First-principles data

MnIrIn2 [Fm-3m], 3 GPa / DFT-PBE (remark: doubtful) / DOS within ~0.2 eV of EF: 0.603 states/eV per atom / spin polarization near EF: -33.88 %
AlB2-type CrB2 / DFT-PBE / DOS within ~0.2 eV of EF: 0.773 states/eV per atom / mean magnitude of the group velocity on the Fermi surface: 2.827 10⁵ m/s / spin polarization near EF: 53.77 % / largest atomic spin magnetic moment: 1.408 Bohr magnetons [experiment: ordered moment = 0.5 μB (hexagonal C32 (AlB2-type), single crystal, for Cr, neutron scattering)]
IrNi3Ge2Si2 [Pm], under biaxial strain of +3% in the (001) plane, other dimensions fixed / DFT (LDA) / DOS within ~0.2 eV of EF: 0.303 states/eV per atom / strain-induced change in total energy: 29.13 meV per atom / mean biaxial stress (tension positive): 11.10 GPa
PbSiC2 [Pmm2] / DFT (LDA) / DOS within ~0.2 eV of EF: 0.309 states/eV per atom / mean magnitude of the group velocity on the Fermi surface: 7.810 10⁵ m/s
MnFePd3Ni3 [P-4m2], +1% axial strain in the [110] direction / SCAN / DOS within ~0.2 eV of EF: 0.500 states/eV per atom / spin polarization near EF: -44.64 % / largest atomic spin magnetic moment: 3.907 Bohr magnetons
HfWN2 [P3m1], on the lattice of TiWN2 / DFT-PBEsol / DOS within ~0.2 eV of EF: 0.222 states/eV per atom / mean magnitude of the group velocity on the Fermi surface: 2.593 10⁵ m/s
Hg2F [P-3m1], on the lattice of Ag2F / LDA (VWN) / DOS within ~0.2 eV of EF: 0.270 states/eV per atom / mean magnitude of the group velocity on the Fermi surface: 7.622 10⁵ m/s
Pd3Cu3Sn2 [R3m], in the Co3Cu3Sn2 lattice / r2SCAN+rVV10 / DOS within ~0.2 eV of EF: 0.291 states/eV per atom